compound  symmetry  case  functional  remark  result  experiment
ZrTiC2  Pmmn  (010) surface, 6.8 Å film  PBEsol  -  work function 4.16 eV  -
Ge2BiSb3Te8  P1, No. 1  B_Ge center (site 2 of 2), 1 of 4 replaced  PET-OMAD-S (machine-learned potential)  doubtful  substitution energy 2.14 eV  -
IrCuAl4  I422  (100) surface, 9.0 Å film  PBE  doubtful: it includes the strain energy of another functional's geometry  surface energy 1.62 J/m2  -
HfZrTiSe6  P312  -  PBE+D3(BJ)  doubtful  density of states within about 0.2 eV of the Fermi level 0.155 states/eV per atom  -
Pb3Sn2SeTe4  I4mm, No. 107  (100)-oriented surface, 6.7 Å slab  PBEsol  -  surface energy 0.44 J/m2  -
CoF2  P42/mnm  -  PBE+U  -  largest spin moment on one atom 2.764 μB  ordered moment 2.57 μB (rutile, powder, for Co, neutron diffraction)
WMoB4  P-6m2  V substituting for W, 25% V  revPBE  -  density of states within about 0.4 eV of the Fermi level 0.309 states/eV per atom  -
GaAlN2  P3m1, No. 156  (11-20)-oriented surface, 4.7 Å slab  SevenNet-l3i5 (machine-learned potential)  -  surface energy 1.95 J/m2  -
WMoSe3Te  P2/m, No. 10  -  HSE06@PBE  -  computed smallest direct gap 1.433 eV  -
TaWS4  P-6m2, No. 187  F_i[0] center, cell size N_atoms = 24  PBE+D3(BJ)  doubtful  density of states within about 0.4 eV of the Fermi level 0.155 states/eV per atom  -
PtNiAl2  P21, No. 4  -  PBEsol  -  lattice constant a 4.727 Å; lattice constant b 4.761 Å; lattice constant c 4.731 Å; density 9.600 g/cm³; mean distance to the nearest neighbour 2.456 Å; β of the conventional cell 90.46 °  -
W2S3Se  Cm, No. 8  2D slab, thickness of 3 layers  PBE+D3(BJ)  -  mean distance to the nearest neighbour 2.427 Å; height between the outermost atoms 15.61 Å; mean spacing of the layers 6.151 Å  -
W3Al5  Pmmm, No. 47  -  r2SCAN  -  lattice constant a 3.511 Å; lattice constant b 4.211 Å; lattice constant c 8.131 Å  -
Cd3HgSTe3  R3m, No. 160  -  PET-MAD-S 1.6 (machine-learned potential)  -  volume 32.7 Å³/atom  -
Au2InGa2  P63/mmc  neutral In vacancy, 30-atom cell, from the pure elements  PBEsol  -  formation energy 1.68 eV  -
AgCuIn4  I422, No. 97  -  PBE  -  lowest optical phonon at the zone centre (negative if imaginary) 54.36 cm⁻¹  -
In2GaAl3P3As3  Cm  (010) surface, 18.2 Å film  PBEsol+D3(BJ)  -  electron affinity 4.18 eV  -
Pb3STe2  I4/mmm  -  r2SCAN  doubtful: it includes the strain energy of another functional's geometry  formation energy -0.52 eV/atom  -
Li2Mg4PtNi  R-3m, No. 166  Mg_Pt[0] center, cell size N_atoms = 32  r2SCAN+rVV10  -  density of states within about 0.4 eV of the Fermi level 0.389 states/eV per atom  -
niobium trialuminide  -  (100) thin film, slab thickness of about 8 Å  PBEsol  -  lattice constant a 3.826 Å; lattice constant b 8.572 Å; mean distance to the nearest neighbour 2.683 Å; height between the outermost atoms 5.754 Å  -
arsenic triselenide  C2/m, No. 12  2D slab, 1 monolayer  PBE+D3(BJ)  -  electron affinity 4.35 eV  -
K3NaTe2O8  P-3m1, No. 164  -  r2SCAN+rVV10  -  formation energy -1.55 eV/atom  -
Ge3Si  P-4m2  (100) surface, 9.9 Å film, hydrogen-capped  HSE03  -  electron affinity 3.24 eV  -
ScGe2NbO8  I-4, No. 82  Nb_Ge[0] center (site 2 of 2), cell size N_atoms = 24  SCAN  -  net spin moment of the cell 1 μB; largest spin moment on one atom 0.448 μB  -
lanthanum tantalate  P2/c, No. 13  -  r2SCAN+D3(BJ)-ATM  -  computed smallest direct gap 4.704 eV  -
Fe2Co2PdPtMnNi  R3m, No. 160  -  r2SCAN+rVV10  -  net magnetic moment 1.87 μB/atom  -
PdAuSn2  P-3m1, No. 164  (10-10)-oriented surface, 14.7 Å slab  PBE  -  work function 4.25 eV  -
BiSbSeTe2  R3m, No. 160  2D slab, thickness of 2 layers  rSCAN  doubtful  electron affinity 4.47 eV  -
CdMnSe2  R3m, No. 160  (11-20)-oriented surface, 4.3 Å slab  PBE  -  surface energy 0.27 J/m2  -
Pt2SSe3  P2/m, No. 10  2D slab, thickness of 2 layers  optB88-vdW  -  computed band gap 0.00 eV  -
ScZnAlO4  R3m, No. 160  -  MACE-MPA-0 (machine-learned potential)  -  shear modulus (Hill average) 67.23 GPa; Young's modulus (Hill average) 178.4 GPa; elastic constant C11 270.1 GPa; elastic constant C12 125.0 GPa; elastic constant C13 118.9 GPa; elastic constant C33 276.3 GPa  -
Pb6Te2SeS3  C2/m  -  PBEsol  doubtful  mean electron effective mass 0.12 m_e  -